{"formula": "orthorhombic CrCoBr4", "sg": "Cmmm, #65", "xc": "PBE", "net moment [μB per atom]": 0.17}
{"formula": "Fe5Pt", "sg": "P-3m1", "xc": "PBE", "net moment [μB per atom]": 2.26}
{"formula": "TiW3Co8", "sg": "P-4m2", "case": "on the lattice of TiNb3Co8", "xc": "PBEsol", "remark": "doubtful", "net moment [μB per atom]": 0.26}
{"formula": "K2Ni4Zn2O7", "sg": "P42/mnm", "xc": "PBE+U", "net moment [μB per atom]": 0.00}
{"formula": "trigonal Ti2CrN3", "sg": "P-3m1, #164", "xc": "r2SCAN", "net moment [μB per atom]": 0.40}
{"formula": "siderite (FeCO3)", "sg": "R-3c", "case": "spins alternating (0001) planes", "xc": "r2SCAN", "net moment [μB per atom]": 0.00}
{"formula": "trigonal WVS4", "sg": "P-3m1, #164", "case": "+2% (0001) biaxial strain", "xc": "LDA", "net moment [μB per atom]": 0.00}
{"formula": "K2Fe2Ge2O7", "sg": "Cm", "xc": "r2SCAN", "net moment [μB per atom]": 0.62}
{"formula": "Pt2NiCu3", "sg": "P-3m1", "case": "+2% biaxial strain in the (0001) plane", "xc": "r2SCAN", "net moment [μB per atom]": 0.22}
{"formula": "MnAg", "sg": "R-3m", "xc": "LDA (VWN)", "remark": "not the ground state", "net moment [μB per atom]": 1.84}
{"formula": "cubic IrMnSb", "sg": "F-43m, #216", "case": "lattice parameters set to NiMnSb values", "xc": "PBE", "net moment [μB per atom]": 1.00, "observed": "unstrained IrMnSb (C1_b half-Heusler, F-43m): saturation moment per atom = 1.27 μB"}
{"formula": "orthorhombic ordered FeS0.5Se0.5", "sg": "C222, #21", "xc": "LDA", "net moment [μB per atom]": 0.00}
{"formula": "V4AlSe8", "sg": "F-43m", "xc": "HSE06", "net moment [μB per atom]": 0.38}
{"formula": "orthorhombic YCrAl3", "sg": "Pnma, #62", "xc": "PBE", "net moment [μB per atom]": 0.47}
{"formula": "orthorhombic FePtPdNi", "sg": "Pmmm, #47", "xc": "vdW-DF-cx", "net moment [μB per atom]": 1.16}
{"formula": "zinc-blende FeO", "sg": "F-43m, #216", "xc": "PBEsol", "remark": "not the ground state", "net moment [μB per atom]": 2.00}
{"formula": "tetragonal NbCo2Pt", "sg": "P4/mmm, #123", "case": "+2% uniaxial deformation along [110], cell otherwise fixed", "xc": "PBEsol", "net moment [μB per atom]": 0.18}
{"formula": "cubic perovskite SrRuO3", "xc": "PBEsol", "net moment [μB per atom]": 0.29, "observed": "SrRuO3 (orthorhombic distorted perovskite (GdFeO3 type), Pnma): saturation moment per atom = 0.28 μB (high-field magnetization)"}
{"formula": "tetragonal Fe2Co2Au3", "sg": "I4mm, #107", "xc": "PBE", "net moment [μB per atom]": 1.31}
{"formula": "tetragonal CoPtNi2Al4", "sg": "I4/mmm, #139", "case": "-1.5% (001) biaxial strain", "xc": "revPBE", "net moment [μB per atom]": 0.13}
{"formula": "rhombohedral Mo3Cr3Pb2", "sg": "R32, #155", "xc": "PBEsol", "remark": "doubtful", "net moment [μB per atom]": 0.30}
{"formula": "CoCu2", "sg": "I4/mmm", "xc": "PBE", "net moment [μB per atom]": 0.54}
{"formula": "hexagonal CsMnP3O9", "sg": "P-6c2, #188", "xc": "PBE+U", "net moment [μB per atom]": 0.00}
{"formula": "Co4Zr4Si7", "sg": "I4/mmm", "xc": "PBE", "net moment [μB per atom]": 0.00}
{"formula": "cubic ZnMn2Te4", "sg": "Fd-3m, #227", "xc": "PBE", "net moment [μB per atom]": 1.12}
{"formula": "CoPtNi", "sg": "Imm2", "xc": "LDA", "net moment [μB per atom]": 0.92}
{"formula": "MnTe", "case": "nanosheet, lattice parameters set to CuTe values", "xc": "r²SCAN+rVV10", "net moment [μB per atom]": 1.08}
{"formula": "orthorhombic W2Ni3B5", "sg": "Imm2, #44", "xc": "PBE", "net moment [μB per atom]": 0.00}
{"formula": "tetragonal K2MnHgF6", "sg": "I4/mmm, #139", "xc": "PBE+U", "net moment [μB per atom]": 0.00}
{"formula": "Fe3Ni", "sg": "Pm-3m", "case": "on the lattice of Fe3Pt", "xc": "PBE", "net moment [μB per atom]": 2.17}
{"formula": "orthorhombic RuMnS4", "sg": "Cmmm, #65", "xc": "LDA", "remark": "not the ground state", "net moment [μB per atom]": 0.20}
{"formula": "cubic FeCl3", "sg": "Pm-3m, #221", "case": "under 2 GPa", "xc": "SCAN", "net moment [μB per atom]": 0.00}